compound, space group, case, functional, remark, result, experiment
Pt₈Pd intermetallic, "I4/mmm, no. 139", -, r²SCAN, -, N(E) within ~0.2 eV of E_F 1.764 states/eV per atom, -
chromium nickel sulfide (CrNi₃S₄), "P4̄3m, no. 215", -, HSE06, -, calculated energy band gap 0.00 eV, -
indium gallium aluminum antimonide (InGa₂AlSb₄), "I4̄2m, no. 121", -, PBEsol, -, volume per atom 30.2 Å^3/atom, -
ordered In₀.₅Ga₀.₅S, "R3m, no. 160", "ε = +1% along [0001], all other strain components zero", LDA, -, calculated minimum vertical band gap 0.962 eV, -
gallium arsenide (GaAs), "P4₂/mnm, no. 136", +2.4% isotropic strain within the (001) plane, HSE06, -, minimum optical phonon frequency ω_min at the Γ point (imaginary modes negative) 37.69 cm^-1, -
β-BeO, -, +1.2% isotropic strain within the (001) plane, r²SCAN, -, volume per atom 7.3 Å^3/atom, unstrained BeO (P42/mnm): volume 6.97 Å³/atom (diffraction)
Ti₅MoAu₂ intermetallic, "P4̄m2, no. 115", -, PET-OMat-S (machine-learned potential), without LO-TO splitting, highest optical phonon frequency at Γ 316 cm^-1, -
sodium niobium sulfide (NaNbS₃), "R3̄, no. 148", -, HSE06, -, elastic stiffness constant C13 21.44 GPa; elastic stiffness constant C33 40.19 GPa; elastic stiffness constant C44 11.30 GPa; Poisson's ratio from the Hill-averaged bulk and shear moduli 0.318; longitudinal wave velocity of the polycrystalline aggregate 4.334 km s⁻¹; shear sound speed (polycrystalline) 2.240 km s⁻¹, -